Task: estimate the HSE06 result for Co2PdSn4 in R-3m (remark: without LO-TO splitting).
Answer: highest Γ-point phonon frequency 222 cm⁻¹

Q: What does r2SCAN give for Ca4GeS5 in I4?
A: The formation energy from the elements is -2.0 eV atom⁻¹.

Task: estimate the PBEsol result for monoclinic AlGaS₂Te in Cc, no. 9.
Answer: calculated band gap 1.9 eV

Task: estimate the HSE12s result for hexagonal AuZn in P6̄m2, no. 187.
Answer: atomic volume 19 Å³/atom
In experiments on AuZn (Pm-3m), the volume is 16.23 Å³/atom (diffraction).

Q: What does LDA give for cubic TaPtAl in F4̄3m, no. 216?
A: The atomic volume is 18 Å³/atom.

Task: estimate the r2SCAN result for rhombohedral KInCl₃ in R3, no. 146.
Answer: static ε_r 10

Q: What does vdW-DF3-opt1 give for hexagonal HfNb₂ in P6̄m2, no. 187?
A: The DOS near E_F (about ±0.2 eV) is 1.211 states/eV per atom and the average v_F is 3.274 10⁵ m/s.

Task: estimate the LDA result for trigonal Mg₂Cd₄S₃Se₃ in P3m1, no. 156 (+2% biaxial strain in the (0001) plane) (remark: doubtful: the cell may not be fully relaxed).
Answer: calculated band gap 0.9 eV

Q: What does PET-OMAD-S (machine-learned potential) give for tetragonal Ti₂Sn in I4/mmm, no. 139?
A: The min. optical phonon freq. at Γ (imag. as negative) is 186.8 cm⁻¹.

Task: estimate the PET-MAD-S 1.6 (machine-learned potential) result for trigonal LaRhPoO₆ in P312, no. 149.
Answer: elastic tensor component C44 51.99 GPa, ν_VRH 0.338, longitudinal sound speed in the polycrystalline material 5.206 km/s, speed of sound (shear waves, polycrystal) 2.577 km/s and θ_D^el 353.3 K

Q: What does optB88-vdW give for hexagonal BaMg₃Te₄ in P6₃/mmc, no. 194?
A: The formation energy from the elements is -1.0 eV atom⁻¹.

Task: estimate the GW (G₀W₀@r2SCAN) result for orthorhombic ordered Sn₀.₂₅Si₀.₇₅ in Pmmn, no. 59 (-2.25% biaxial strain in the (010) plane, other dimensions held).
Answer: calculated band gap 0.7 eV

Task: estimate the HSE06 result for orthorhombic GaAl₃Sb₃As in Pmm2, no. 25 (-0.75% biaxial strain in the (100) plane).
Answer: calculated band gap 1.2 eV

Task: estimate the rVV10 result for trigonal GeSnS₂Te₂ in P3m1, no. 156.
Answer: elastic tensor component C33 32.84 GPa, elastic tensor component C44 5.11 GPa and ν_VRH 0.376

Task: estimate the r2SCAN result for tetragonal Sc₃Ni₂Zn in P4/mmm, no. 123.
Answer: bulk elastic modulus 103 GPa

Q: What does r2SCAN give for Ti3Cu in P4/mmm (remark: without LO-TO splitting)?
A: The highest Γ-point phonon frequency is 268 cm⁻¹.

Task: estimate the r2SCAN result for BiN2F5 in Immm.
Answer: calculated band gap 3.1 eV

Task: estimate the PET-OMat-S (machine-learned potential) result for LaNdRh4Pt6 in Immm.
Answer: formation energy from the elements -0.6 eV atom⁻¹

Q: What does PET-MAD-S 1.6 (machine-learned potential) give for Sn2Ge3S2Se3 in R3m?
A: The atomic volume is 25 Å³/atom.

Task: estimate the r2SCAN result for Ag2NiSi in P63/mmc.
Answer: calculated band gap 0.0 eV

Q: What does HSE06+D3 give for Al2S2IBr in Cm (+1.2% shear strain between [010] and [100])?
A: The calculated lowest direct band-gap energy E_dir is 2.846 eV, the E(ε) − E(0) is 0.067 meV per atom and the shear component of the stress tensor is 0.064 GPa.

Task: estimate the r2SCAN+rVV10 result for 1T-MnSe₂ (+0.75% biaxial strain in the (0001) plane).
Answer: atomic volume 21 Å³/atom
As measured, unstrained MnSe2 (Pa-3) has a volume of 22.02 Å³/atom (diffraction).

Task: estimate the PBEsol result for orthorhombic Zr₆Cr₃IrPt₂ in Cmmm, no. 65 (remark: doubtful: it relaxed to a cell whose proportions differ from the given one's by over 8%).
Answer: atomic volume 17 Å³/atom

Q: What does MACE-MPA-0 (machine-learned potential) give for monoclinic YAgS₂ in P2/m, no. 10?
A: The atomic volume is 24 Å³/atom.

Q: What does AM05 give for monoclinic Sc₂InGaN₄ in Pm, no. 6 (remark: doubtful: it includes the strain energy of another functional's geometry)?
A: The formation energy from the elements is -0.9 eV atom⁻¹.

Q: What does BEEF-vdW give for Cu3Al5 in Amm2?
A: The DOS near E_F (about ±0.2 eV) is 0.330 states/eV per atom.

Q: What does r2SCAN give for B2 RuAl (+1.5% biaxial strain in the (110) plane)?
A: The calculated band gap is 0.0 eV.
In the lab, unstrained RuAl (Pm-3m) shows a band gap of 0 eV (metallic, no gap).

Task: estimate the PBEsol result for rhombohedral MgSc₂GeO₆ in R3, no. 146.
Answer: elastic tensor component C33 234.2 GPa, elastic tensor component C44 84.18 GPa, ν_VRH 0.284, longitudinal sound speed in the polycrystalline material 7.927 km/s, speed of sound (shear waves, polycrystal) 4.355 km/s and θ_D^el 658.5 K

Task: estimate the LDA result for MgRuGa in Pmmm (remark: without LO-TO splitting).
Answer: highest Γ-point phonon frequency 328 cm⁻¹

Task: estimate the r2SCAN result for tetragonal Ba₄Sn₃O₁₀ in I4/mmm, no. 139.
Answer: conduction-band effective mass 0.33 m0

Task: estimate the r2SCAN result for trigonal ScSnIO₆ in P312, no. 149.
Answer: formation energy from the elements -1.5 eV atom⁻¹

Q: What does PBEsol give for hexagonal ZnAl₂B₆ in P6/mmm, no. 191?
A: The atomic volume is 9 Å³/atom.